Computed values

BiBr3 (space group R-3c) | HSE06+D3 | volume per atom 32.4 Å³ per atom; vs measured: BiBr3 (C2/m): volume = 36.37 Å³/atom (diffraction)
RbBr2 (space group C2/m) | r2SCAN+rVV10 | volume per atom 35.0 Å³ per atom
tetragonal Zr3SiO8 (space group #121) | r2SCAN meta-GGA | volume per atom 10.7 Å³ per atom
tetragonal titanium telluride Ti5Te2 (space group #139) | r2SCAN+D4 | volume per atom 20.8 Å³ per atom
orthorhombic LaSbS3 (space group #33) | r2SCAN meta-GGA | volume per atom 25.6 Å³ per atom
cubic calcium zinc silicide CaZnSi (space group #216) | HSE06 hybrid DFT | volume per atom 21.3 Å³ per atom
trigonal lithium magnesium nitride Li6Mg3N4 (space group #156) | r2SCAN meta-GGA | volume per atom 10.3 Å³ per atom
Sr2SnSe3 (space group Imm2) | r2SCAN+rVV10 | volume per atom 29.6 Å³ per atom